Calculated properties

[DFT-r2SCAN] Au2HgGeS2Te2 [Fmm2]: energy of formation = -0.07 eV per atom
[EAM (force field)] AlCu2Ti [No. 225], +1.5% [110] uniaxial strain: volume = 14.5 Å³ per atom [measured: unstrained AlCu2Ti (Fm-3m): volume = 13.66 Å³/atom (diffraction)]